Calculated properties

Within r2SCAN+D3, HfNI (R3̄m) is found to have an energy of formation of -1.63 eV/atom.
cubic VC was studied in DFT-r2SCAN, where its energy of formation equals -0.53 eV/atom. Measurements on it find a formation enthalpy of -101.9 kJ/mol (NaCl type).
PrPt (Pnma) was studied in DFT-PBE, where its energy of formation equals -1.09 eV/atom. As measured, PrPt (Cmcm) has a formation enthalpy of -206.9 kJ/mol (298 K, high temperature calorimetry).
Cr₂SiB₂ (P6₃/mmc) (without spin polarization) was studied in DFT-r2SCAN, where its energy of formation equals -0.25 eV/atom.
Within DFT-r2SCAN, Zr₂PdAgF₁₁ (C2/m) is found to have an energy of formation of -3.13 eV/atom.
ErS2 (P4/nmm) was studied in DFT-r2SCAN, where its energy of formation equals -1.91 eV/atom.
Re₃B (C2/m) (without spin polarization) was studied in DFT-r2SCAN, where its energy of formation equals -0.23 eV/atom.
FeBiSr₂O₆ (R3) was studied in r2SCAN+U, where its energy of formation equals -2.05 eV/atom.
Mn₂ZnPN₄ (I4̄2m) was studied in DFT-r2SCAN, where its energy of formation equals -0.54 eV/atom.
bcc TeF₆ (Im3̄m) was studied in DFT-r2SCAN, where its energy of formation equals -2.17 eV/atom.
Within r2SCAN+rVV10, Bi₂TeSe₂ (R3m) is found to have an energy of formation of -0.39 eV/atom. In the lab, Bi2TeSe2 (R-3m) shows a formation enthalpy of -128 kJ/mol, or -0.265 eV/atom.
Within r2SCAN+rVV10, AgI₂ (R3̄m) is found to have an energy of formation of -0.10 eV/atom.
ordered In₀.₅Al₁.₅O₃ (R32) was studied in DFT-r2SCAN, where its energy of formation equals -2.88 eV/atom.
TlKCl₄ (I4₁/a) was studied in DFT-PBE, where its energy of formation equals -1.19 eV/atom.
FeCoCsO₄ (I4̄) was studied in r2SCAN+rVV10, where its energy of formation equals -1.29 eV/atom.
Mg₂BaO₃ (I4/mmm) was studied in DFT-r2SCAN, where its energy of formation equals -2.83 eV/atom.
Within DFT-PBE, VMnF₄ (Cmmm) is found to have an energy of formation of -2.39 eV/atom.
As₂S (P1̄) was studied in r2SCAN+rVV10, where its energy of formation equals -0.03 eV/atom.
TlRbCl₃ (Fm3̄m) was studied in r2SCAN+rVV10, where its energy of formation equals -1.54 eV/atom.
Within HSEsol, LiBF₄ (I4̄2m) is found to have an energy of formation of -3.11 eV/atom. In the lab, LiBF4 (P3121) shows a formation enthalpy of -1839 kJ/mol (298 K, reaction calorimetry).
Y2InAs (Cmcm) was studied in DFT-r2SCAN, where its energy of formation equals -1.18 eV/atom.
Hf2Zr2In (Cmmm) was studied in DFT-r2SCAN, where its energy of formation equals -0.16 eV/atom.
FeCuCl₄ (P4̄2c) was studied in r2SCAN+rVV10, where its energy of formation equals -1.02 eV/atom.
Within DFT-r2SCAN, Au₂Li₂Si (Fdd2) is found to have an energy of formation of -0.37 eV/atom.